Calculated properties

A sheet of HfZrTi2Se8 (uniaxial ΔL/L0 = +1% along the in-plane direction orthogonal to a shortest lattice vector) was studied in HSE06 hybrid DFT, where its theoretical Eg^dir equals 0.645 eV, its E_strain equals 0.774 meV per atom and its σ2D (uniaxial, tensile positive) equals 0.708 N/m. Within rVV10, alpha-KrF2 (under 1 GPa) is found to have a theoretical Eg^dir of 2.683 eV. orthorhombic HfPtO4 in Cmmm, No. 65 (initial space group P2/m) was studied in rev-vdW-DF2, where its theoretical Eg^dir equals 0.529 eV. monoclinic C6H8N2O2 in P2_1/c, No. 14 (under biaxial strain of +2% in the (010) plane) was studied in r2SCAN0, where its theoretical Eg^dir equals 4.248 eV. Al5GaP5As in P1 was studied in r2SCAN+D4+SOC, where its theoretical Eg^dir equals 1.842 eV. Within DD-RSH-CAM, KYIn2Cl6 in R3 is found to have a theoretical Eg^dir of 5.952 eV. Within DFT (PBEsol), rhombohedral In6WO12 in R-3, No. 148 is found to have a theoretical Eg^dir of 2.088 eV. orthorhombic HCl in Pnma, No. 62 (under 1.5 GPa) was studied in HSEsol, where its theoretical Eg^dir equals 7.220 eV and its harmonic mean of the directional hole effective masses equals 1.345 m_0. tetragonal BaCuTeF in P4/nmm, No. 129 (using the BaCuSeF cell parameters) was studied in DFT (PBEsol), where its theoretical Eg^dir equals 0.770 eV. As measured, unstrained BaCuTeF (P4/nmm) has a band gap of 2.3 eV (298 K, bulk sample). Within GLLB-SC, rhombohedral ScCuS2 in R-3m, No. 166 is found to have a theoretical Eg^dir of 3.677 eV. As measured, ScCuS2 (P3m1) has a smallest direct gap of 2.3 eV (optical absorption). rhombohedral Pb4CdS2Se3 in R3m, No. 160 was studied in GW (G0W0@r2SCAN), where its theoretical Eg^dir equals 0.861 eV. Al5BNP3As2 in Pm (+2% biaxial strain in the (100) plane, other dimensions held) was studied in CAM-B3LYP, where its theoretical Eg^dir equals 3.616 eV. Within HSE06 hybrid DFT, orthorhombic K2Au2TiSe4 in C222, No. 21 (using the K2Ag2TiSe4 cell parameters) is found to have a theoretical Eg^dir of 2.233 eV and a median photon energy hν for optical transitions of 5.439 eV. Within HSE06+D3(BJ), triclinic C10H16N2O2 in P-1, No. 2 (under 1 GPa) is found to have a theoretical Eg^dir of 4.164 eV. monoclinic C12H14N4O2 in P2_1/c, No. 14 (under 4.5 GPa) was studied in r2SCAN+D3(BJ), where its theoretical Eg^dir equals 3.319 eV. Within GW (G0W0@HSE06), bcc SF6 in Im-3m, No. 229 is found to have a theoretical Eg^dir of 13.38 eV.